strontium iridium bismuth oxide Sr$_2$IrBiO$_6$ in P-1, in the unit cell of Ba$_2$IrBiO$_6$ by DFT (r2SCAN) (remark: doubtful) => N(E) within ~0.2 eV of E$_F$ 0.397 states/eV per atom, degree of spin polarisation around E$_F$ -99.71 %, max. atomic spin moment m$_s$ 0.986 μB
yttrium scandium indium nitride YScInN$_3$ in P3m1 by LAK (remark: doubtful) => harmonic mean of the directional hole effective masses 0.454 m_e
cobalt telluride CoTe in P6$_3$/mmc, in the unit cell of CrTe by DFT (r2SCAN) => computed VBM–CBM gap 0.0 eV
cadmium zinc selenide Cd$_6$ZnSe$_7$ in R3m by AM05 => electron effective mass m* 0.07 m_e
GaHI in Immm by DFT (r2SCAN) => atomic volume 32 Å3/atom
ordered NbGa$_{0.5}$Al$_{1.5}$ in R-3m, pressure: 6 GPa by hybrid DFT (HSE06) => atomic volume 15 Å3/atom
Sc2AgSn in Fm-3m by DFT (LDA) => K$_0$ 95 GPa
MoRuRhPt in Pmmm by r2SCAN+SOC => formation energy per atom -0.2 eV per atom
4H-ZnS in P6$_3$mc, uniaxial strain ε = +0.8% along [0001] by DFT (r2SCAN) => computed smallest direct gap 2.710 eV; vs measured: unstrained ZnS (4H, P63mc): band gap = 3.85 eV
Pb3SnSe4 in R-3m, -2% biaxial strain in the (0001) plane by GFN1-xTB (tight binding) => atomic volume 25 Å3/atom
WTi$_2$C$_2$Si in P6$_3$mc by DFT (r2SCAN) => density ρ 7.743 g/cm³, mean NN distance 2.201 Å, a 3.077 Å, c lattice constant 17.35 Å, avg. NN distance at the W site (3 neighbors) 2.119 Å
manganese hafnium bromide MnHfBr$_6$ in R-3 by DFT (PBEsol) (remark: doubtful) => electron effective mass m* 1.90 m_e
silver copper indium sulfide AgCuIn$_2$S$_4$ in I-4 by DFT (r2SCAN) => computed VBM–CBM gap 0.4 eV
Ru-Pt-Ga-Al compound RuPtGaAl in F-43m by vdW-DF => formation energy per atom -0.6 eV per atom
Al$_2$AgO$_3$Cl in Cm by HSE12 => computed VBM–CBM gap 3.8 eV
zinc vanadium oxide Zn$_3$V$_2$O$_8$ in Cmce by DD-RSH-CAM+SOC => computed VBM–CBM gap 6.1 eV; vs measured: band gap = 2.96 eV (powder, UV-vis absorption edge with integrating sphere)
Cd3S2Se in C2 by rVV10 => a 7.152 Å, b 4.078 Å, c lattice constant 9.755 Å, density ρ 5.606 g/cm³, mean NN distance 2.574 Å, average distance from Cd to its 2 nearest neighbors 2.593 Å
wurtzite-derived Zn$_2$PN$_3$ by WC => computed VBM–CBM gap 2.7 eV; vs measured: band gap = 3.7 eV (powder, diffuse reflectance)
Ge$_2$SiC in P-4m2, uniaxial strain ε = +2.25% along [110] by PET-OMat-S (machine-learned potential) => atomic volume 17 Å3/atom
ScNiAs in F-43m, -1.5% biaxial strain in the (001) plane, other dimensions held by DFT (r2SCAN) => total energy per atom referenced to zero strain 7.551 meV/atom, direction-averaged in-plane stress σ$_{ip}$ (positive for tension) -4.870 GPa
HgCu$_2$SiS$_4$ in Pc, applied [001]–[010] shear of +1.5% by hybrid DFT (HSE06) => lowest q = 0 optical phonon frequency ν$_{opt}$ (minus sign if imaginary) 40.65 cm⁻¹
Cd4ZnGa in P4/mmm by DFT (r2SCAN) => computed VBM–CBM gap 0.0 eV
Cd-Cu-Ag compound CdCuAg$_4$ in C2/m by DFT (r2SCAN) (remark: without LO-TO splitting) => highest phonon wavenumber at q = 0 (without LO–TO splitting) 175 cm⁻¹
V in Fddd by TM => computed VBM–CBM gap 0.0 eV; vs measured: V (phase not stated): band gap = 0 eV (metallic, no gap)
indium tantalum telluride InTaTe$_4$ in P2/c by r2SCAN+D3(BJ)-ATM => atomic volume 31 Å3/atom
zirconium titanium selenide ZrTi$_2$Se$_6$ in R-3, +4.5% biaxial strain in (0001), no Poisson relaxation by r2SCAN+D3(BJ) => mean NN distance 2.610 Å, shortest Se–X distance (X in the first shell) 2.598 Å, distance from Se to its farthest first-shell neighbor 2.706 Å
zinc hafnium oxide Zn$_2$HfO$_4$ in C2/m by SCAN+rVV10 (remark: doubtful: it includes the strain energy of another functional's geometry) => formation energy per atom -2.6 eV per atom
lanthanum aluminum silicide La$_2$AlSi$_2$ in Immm by DFT (r2SCAN) => dimensionless electron–phonon coupling λ$_{el}$-ph 0.677, electron mean free path λ (300 K) 3.840 nm
cesium mercury zirconium sulfide Cs$_2$Hg$_3$Zr$_2$S$_8$ in P-1 by DFT (PBEsol) => lowest q = 0 optical phonon frequency ν$_{opt}$ (minus sign if imaginary) 22.09 cm⁻¹, average ε$_∞$ 5.730, static refractive index n(0) averaged over directions 2.394
magnesium cadmium zinc oxide MgCd$_2$Zn$_3$O$_6$ in P3m1 by PBEsol+D3(BJ) (remark: doubtful: the gap is so narrow that the bands may be crossed or inverted) => computed smallest direct gap 0.047 eV
Zn-Pd-Ag compound Zn$_3$PdAg in C2/c by DFT (PBEsol) => formation energy per atom -0.2 eV per atom
calcium gold arsenide CaAuAs in P-6m2, uniaxial strain ε = +3% along [1-100] by PET-MAD-S 1.6 (machine-learned potential) => lowest q = 0 optical phonon frequency ν$_{opt}$ (minus sign if imaginary) 49.07 cm⁻¹